Simulation summary

Task: estimate the RPBE result for B2NP in P3m1.
Answer: average volume per atom 9.0 Å3/atom

Q: What does LDA give for zinc-blende GaP in F-43m (remark: doubtful)?
A: The CBM effective mass is 0.30 m0.
When it is measured, the electron mass is 0.25 m_e (n-type, cyclotron mass, B along [100], pulsed-field cyclotron resonance).

Task: estimate the GW (G0W0@PBE) result for Al3P2Sb in I-4m2.
Answer: theoretical Eg 1.67 eV

Q: What does PW91 give for ZrTaGe2 in P4/mmm?
A: The average volume per atom is 19.2 Å3/atom.

Q: What does PET-OMAD-S (machine-learned potential) give for NaInS2 in R-3m?
A: The VRH shear modulus G is 29.28 GPa, the Hill Young's modulus EH is 72.95 GPa, the elastic tensor component C11 is 101.4 GPa, the elastic tensor component C12 is 35.15 GPa, the elastic tensor component C13 is 24.74 GPa and the elastic tensor component C33 is 68.67 GPa.

Task: estimate the PET-OMAD-S (machine-learned potential) result for CaZn5 in P6/mmm.
Answer: average volume per atom 16.7 Å3/atom

Q: What does PBEsol give for rubidium arsenide in P63/mmc?
A: The average volume per atom is 41.8 Å3/atom.

Q: What does GFN1-xTB (tight binding) give for tin in P63/mmc?
A: The average volume per atom is 34.5 Å3/atom.
Measurements on Sn (I41/amd) find a volume of 27.06 Å³/atom (298 K, diffraction).

Task: estimate the PBEsol result for B2PSb in R3m (-1.5% uniaxial strain along [0001]).
Answer: hole effective mass (harmonic mean over directions) 0.252 m0, VRH shear modulus G 110.8 GPa, Hill Young's modulus EH 260.9 GPa, elastic tensor component C11 282.8 GPa and elastic tensor component C12 57.64 GPa

Task: estimate the LDA result for ordered In0.5Sc0.5N in R3m.
Answer: average volume per atom 14.5 Å3/atom

Task: estimate the PBEsol result for zinc-blende GaAs in F-43m (at 4 GPa).
Answer: VRH shear modulus G 44.79 GPa, Hill Young's modulus EH 114.7 GPa, elastic tensor component C11 127.1 GPa, elastic tensor component C12 66.68 GPa and elastic tensor component C44 58.35 GPa
When GaAs (F-43m) at ambient pressure is measured, the shear modulus is 46.6 GPa, the Young's modulus is 117 GPa, the C11 is 119 GPa (300 K) and the C44 is 59.8 GPa (300 K). When GaAs (zinc blende, F-43m) at ambient pressure is measured, the C12 is 53.8 GPa (300 K).

Q: What does PBEsol+D3(BJ) give for NaCl-type sodium bromide (at 1 GPa) (remark: without LO-TO splitting)?
A: The highest phonon wavenumber at q = 0 (without LO–TO splitting) is 172 cm^-1.
Experimentally, NaBr (Fm-3m) has a highest zone-centre phonon of 135 cm⁻¹ (film, far-infrared transmission).